DFT results

r2SCAN gives Mg3Al2Si3O12 (space group Ia-3d) an average phonon frequency of the Mg atoms of 239 1/cm, an average phonon frequency of the Al atoms of 439 1/cm, an average phonon frequency of the Si atoms of 599 1/cm and an average phonon frequency of the O atoms of 524 1/cm.

Measurements on CoTe2 (orthorhombic marcasite, Pnnm) find a Debye temperature of 273.1 K (single crystal, calorimetric, heat capacity). r2SCAN+rVV10 gives 1T-CoTe2 a largest phonon frequency in the Brillouin zone of 247 1/cm, a first moment of the normalized phonon density of states of 143 1/cm, a Debye temperature ΘD based on the mean phonon frequency ⟨ω⟩ of 274 K, a largest phonon band gap of 50 1/cm, a zero-point energy (ZPE) of 26.5 meV atom⁻¹ and a constant-volume specific heat capacity at 298 K of 0.227 J g⁻¹ K⁻¹.

r2SCAN + SOC gives HgAg2GeO4 (space group Fmm2, #42) (remark: The undoped crystal's own electrons and holes change the coefficient by 10 μV/K or more up to 10²¹ per cm³ at 300 K, up to 10²¹ at 600 K and up to 10²¹ at 900 K, and the second set's often at heavier doping and lower temperature too. Those values, of which some even have their sign reversed, hang on the overlap, and on giving electrons and holes the same relaxation time. r2SCAN can close a real gap. HSE06 gives these bands a gap of 0.81 eV) a relaxation-time-normalized electrical conductivity of the undoped crystal at room temperature of 5.4 ×10¹⁸ per Ω m s, a relaxation-time-normalized electrical conductivity of the undoped crystal at 600 K of 9.1 ×10¹⁸ per Ω m s and a relaxation-time-normalized electrical conductivity of the undoped crystal at 900 K of 14 ×10¹⁸ per Ω m s.

HSE06 + SOC predicts that negative charge carriers (e⁻) in SnAg2SeS2 (space group Cmc21, #36) has a thermoelectric power at 900 K and a carrier density of 1e+18 cm⁻³ of -400 uV/K, a thermoelectric power at 900 K and a carrier density of 1e+19 cm⁻³ of -214 uV/K and a thermoelectric power at 900 K and a carrier density of 1e+20 cm⁻³ of -79 uV/K.